DFT results

formula & space group & system & functional & remark & resistivity from phonons at 300 K (in the basal plane) [μΩ cm] & resistivity from phonons at 300 K (along c) [μΩ cm] & electron-phonon coupling constant λ & electrons' mean free path at 300 K [nm] & observed \\
\hline
Lu2PtAg & P4/mmm & - & r2SCAN & - & 16.47 & 17.46 & 0.524 & 5.941 & - \\
Ru2GeZn & P4/mmm & - & r2SCAN & - & 15.87 & 18.77 & 0.678 & 4.312 & - \\
Rh & P63/mmc & +2% biaxial strain in the (0001) plane & r2SCAN & - & 10.45 & 9.664 & 0.517 & 4.612 & unstrained Rh (Fm-3m): resistivity = 4.51 μΩ cm (annealed), resistivity = 4.3 μΩ cm (273 K, residual resistivity subtracted), electron–phonon coupling constant = 0.27 (empirical, from tunnelling, Tc and specific heat) \\
LaIrGe & P63/mmc & - & r2SCAN & - & 62.24 & 96.16 & 1.034 & 2.486 & - \\
Ba$_2$GeAl & #160 & - & r2SCAN & - & 41.66 & 115.6 & 0.382 & 6.654 & - \\
Sc$_3$GaN & #194 & - & PBEsol & doubtful & 89.12 & 62.28 & 0.274 & 3.407 & - \\
Ti$_6$Si$_2$As & #189 & - & r2SCAN & - & 65.53 & 15.02 & 0.144 & 10.13 & - \\
YCuP & #187 & - & r2SCAN & - & 29.00 & 39.76 & 0.392 & 5.322 & - \\
CuTiP$_2$ & #129 & on the lattice of CuZrP2 & r2SCAN & - & 35.31 & 102.7 & 0.504 & 3.817 & - \\
LaRhIn$_5$ & #123 & - & PBEsol & - & 11.57 & 16.87 & 0.247 & 14.07 & - \\
V$_2$WTa$_2$ & #166 & on the lattice of V2WMo2 & r2SCAN & - & 16.71 & 15.97 & 0.818 & 3.492 & - \\
Nb2TiAlC2 & P63mc & - & r2SCAN & - & 22.11 & 46.91 & 0.284 & 7.947 & - \\
ordered Nb$_{2.5}$Ta$_{0.5}$Ir & #115 & - & r2SCAN & - & 26.91 & 27.54 & 0.409 & 6.258 & - \\
TiP-type ZrAs & - & - & r2SCAN & - & 32.00 & 53.05 & 0.249 & 7.684 & resistivity = 393 μΩ cm (powder, 300 K, four-lead) \\
ZrAlN$_2$ & #141 & on the lattice of NbAlN2 & PBEsol & - & 8.740 & 24.89 & 0.334 & 12.46 & - \\
HfNiAl$_5$ & #123 & - & r2SCAN & - & 13.44 & 29.47 & 0.327 & 10.26 & - \\
TaNb$_2$Si$_2$ & #127 & - & r2SCAN & - & 38.05 & 76.08 & 0.708 & 3.243 & - \\
LaAg$_4$Ga$_2$ & #139 & - & r2SCAN & - & 41.09 & 30.06 & 0.680 & 4.599 & - \\
MoZnAl$_2$ & #139 & - & r2SCAN & doubtful & 13.05 & 15.74 & 0.060 & 52.91 & - \\
Ga$_3$NPAs & #156 & - & PBEsol & doubtful & 72.74 & 148.8 & 0.201 & 11.63 & - \\
YLuH$_4$ & #123 & 1 + 1 superlattice & PBEsol & - & 12.67 & 12.74 & 0.252 & 11.65 & - \\
W$_2$Ag$_2$CuAl$_3$ & #99 & - & r2SCAN & - & 52.87 & 56.27 & 0.314 & 5.340 & - \\
Hf2VNbN4 & P3m1 & - & r2SCAN & - & 91.86 & 86.97 & 0.752 & 2.950 & - \\
YPdRhGe$_2$ & #119 & - & r2SCAN & - & 49.65 & 20.50 & 0.378 & 7.117 & - \\